Simulation summary

Formula	Symmetry	System	Theory	Remark	Highest-frequency Γ mode without LO–TO splitting [1/cm]	measured
Mn3Si	Pm-3m	-	PBEsol	without LO-TO splitting	376	-
BiNaO2	R-3m	-	PBE	without LO-TO splitting	394	-
ordered Si0.5Ge0.25Sn0.25	P3m1	-3% biaxial strain in the (0001) plane	PBE	without LO-TO splitting	379	-
Co3Pd2PtSi3	Amm2	-	MACE-MPA-0 (machine-learned potential)	without LO-TO splitting	352	-
ZnPbTe2	P3m1	-	PBE	without LO-TO splitting	170	-
TiPbO3	P4mm	+3.6% biaxial strain in the (001) plane	vdW-DF-C09	without LO-TO splitting	548	unstrained TiPbO3 (tetragonal perovskite, P4mm): highest zone-centre phonon = 626.8 cm⁻¹ (ceramic, 300 K, unpolarised Raman)
GaS	-	sheet, +4.8% biaxial strain in its plane	r²SCAN	without LO-TO splitting	340	-
ordered Mg0.25Cd0.5Zn0.25Se	Cm	-	MACE-MPA-0+D3(BJ) (machine-learned potential)	without LO-TO splitting	277	-
B2NP	R3m	-1.6% biaxial strain in the (0001) plane	GFN1-xTB (tight binding)	without LO-TO splitting	970	-
Be3MgO4	I-42m	-	PBE	without LO-TO splitting	784	-
Fe3Mn	Pm-3m	+0.5% biaxial strain in the (001) plane	MEAM (force field)	without LO-TO splitting	218	-
CdPbSeTe	Pmm2	-	PBE	without LO-TO splitting	146	-
spinel Sn2SiN4	-	-	MACE-MPA-0 (machine-learned potential)	without LO-TO splitting	708	-
ordered Si0.5Sn0.5	Fm-3m	-	PBEsol	without LO-TO splitting	202	-
Bi	-	free-standing 2D crystal	rev-vdW-DF2	without LO-TO splitting	142	-
ordered Ga0.75Al0.25As	P3m1	+0.75% uniaxial strain along [0001]	GFN1-xTB (tight binding)	without LO-TO splitting	324	-